First-principles data

AsCV₂ MAX phase by B3LYP → net magnetic moment 0.00 μB/atom
antifluorite Be₂C by vdW-DF2 → calculated least direct gap 4.20 eV
cubic BaO₃Sn [Pm-3m, #221] by SCAN → lattice constant a 4.128 Å; vs lab value: a = 4.116 Å (cubic perovskite)
PbCl2-type Cl₂Sn, r2SCAN+rVV10 optimized structure by r²SCANh → calculated band gap 3.98 eV; vs lab value: band gap 3.9 eV
In₂Li₂Se₆Si [Cc, #9] by r²SCAN → cohesive energy 3.44 eV per atom
chalcopyrite CuGaS₂ [I-42d, #122] by MS2 → lattice constant a 5.323 Å, lattice constant c 10.527 Å; vs lab value: a = 5.34 Å (chalcopyrite, X-ray diffraction)
Au₂Zr [I4/mmm, #139] by revPBE → formation energy -0.59 eV/atom
B2 ZrCo [Pm-3m] by revPBE+D3 → volume 15.5 Å³/atom; vs lab value: volume 16.09 Å³/atom (diffraction)
AgRb₂S₄V [Fddd, #70] by HSE06+D3 → lattice constant a 5.753 Å, lattice constant b 13.042 Å, lattice constant c 22.382 Å; vs lab value: a = 5.82, b = 13.359, c = 23.184 Å (diffraction, on the paper's own axes)
L12 ErPt₃ by rVV10 → volume 17.8 Å³/atom; vs lab value: volume 16.63 Å³/atom (diffraction)
green phase BaCuO₅Sm₂ by HSE (remark: 4f levels left out) → calculated band gap 3.65 eV
orthorhombic AgNbO₃ [Pbcm, #57], geometry optimized with r2SCAN by r²SCAN0 → calculated least direct gap 4.23 eV; vs lab value: band gap 2.8 eV (polycrystal, UV-vis absorption)